{"formula": "lead(II) zirconate (PbZrO3)", "sg": "Amm2, no. 38", "xc": "GGA-PBE", "cell volume per atom [Å^3/atom]": 15.0, "experimental value": "volume = 14.36 Å³/atom (diffraction)"}